Computed values

formula	symmetry	method	result	expt.
rhombohedral Rb₂CuMo₂Br₉	R3m	r²SCAN	calculated Eg 1.94 eV	-
Heusler Fe₂TiSn	-	GGA-PBE	mass per unit volume 8.40 g cm⁻³; cohesive energy per atom 4.83 eV atom⁻¹; electronic density of states at the Fermi level N(EF) 0.06 per eV per atom	-
tetragonal Mg₂CoH₅	I4/mmm	r²SCAN	total magnetic moment per atom 0.00 μB per atom	-
tetragonal YOF	-	r²SCAN	total magnetic moment per atom 0.00 μB per atom	-
orthorhombic ZnTa₂O₆	Pbcn	r²SCAN	calculated Eg 3.53 eV	band gap 4.36 eV
cubic Lu₃AuO	Pm3̄m	r²SCAN	bulk modulus 111 GPa	-
orthorhombic Pb₂SnF₆	Imm2	GGA-PBE	total magnetic moment per atom 0.00 μB per atom	-
NaSbSeS	Cc	r²SCAN	ΔEf -0.76 eV atom⁻¹	-
orthorhombic WMnSi	Cmcm	r²SCAN	mass per unit volume 11.70 g cm⁻³; E_compound − E_competing phases 4 meV atom⁻¹; cohesive energy per atom 5.55 eV atom⁻¹; electronic density of states at the Fermi level N(EF) 0.57 per eV per atom	-
Cu2WO4	P4/nbm	r²SCAN	volume per atom 13.2 Å³/atom	Cu2WO4 (P1): volume 12.58 Å³/atom (diffraction)
Ba5Ta4S15	C2/c	r²SCAN	total magnetic moment per atom 0.00 μB per atom	-
orthorhombic Li₂FeCrO₄	Pmm2	r²SCAN+U	calculated Eg^dir 2.13 eV	-
tetragonal Ba₅Mn₂Sn₂Te₃	I4/mmm	r²SCAN	mass per unit volume 5.13 g cm⁻³; E_compound − E_competing phases 37 meV atom⁻¹; cohesive energy per atom 3.80 eV atom⁻¹; electronic density of states at the Fermi level N(EF) 0.08 per eV per atom	-
Na5Fe4O8	P1	r²SCAN+rVV10	volume per atom 12.9 Å³/atom	-
triclinic LiHCO₃·H₂O	P1	r²SCAN	ΔEf -1.42 eV atom⁻¹	-
orthorhombic RbOH	Cmc2₁	r²SCAN+D3	volume per atom 15.3 Å³/atom	-
CsAu2As	Pnma	r²SCAN	volume per atom 37.2 Å³/atom	-
orthorhombic Na₅Ag₂F₈	Cmmm	r²SCAN	calculated Eg 0.00 eV	-
triclinic Li₂NiFeO₄	P1̄	r²SCAN	volume per atom 8.7 Å³/atom	-
pyrophyllite dehydroxylate (Al₂Si₄O₁₁)	-	r²SCAN+rVV10	volume per atom 12.8 Å³/atom	volume 13.06 Å³/atom (diffraction)
Ta2WC2Te2	P-3m1	r²SCAN+rVV10	mass per unit volume 11.84 g cm⁻³; E_compound − E_competing phases 274 meV atom⁻¹; cohesive energy per atom 6.69 eV atom⁻¹; electronic density of states at the Fermi level N(EF) 0.49 per eV per atom	-
tetragonal Ti₂Sb	I4/mmm	GGA-PBE	shear modulus of elasticity 33 GPa; Young's modulus E 89 GPa	-
tetragonal Ca₂FeN₂	I4/mmm	r²SCAN	total magnetic moment per atom 0.00 μB per atom	-
rhombohedral CoAlO₃	R3̄	r²SCAN+U	shear modulus of elasticity 161 GPa; Young's modulus E 401 GPa	-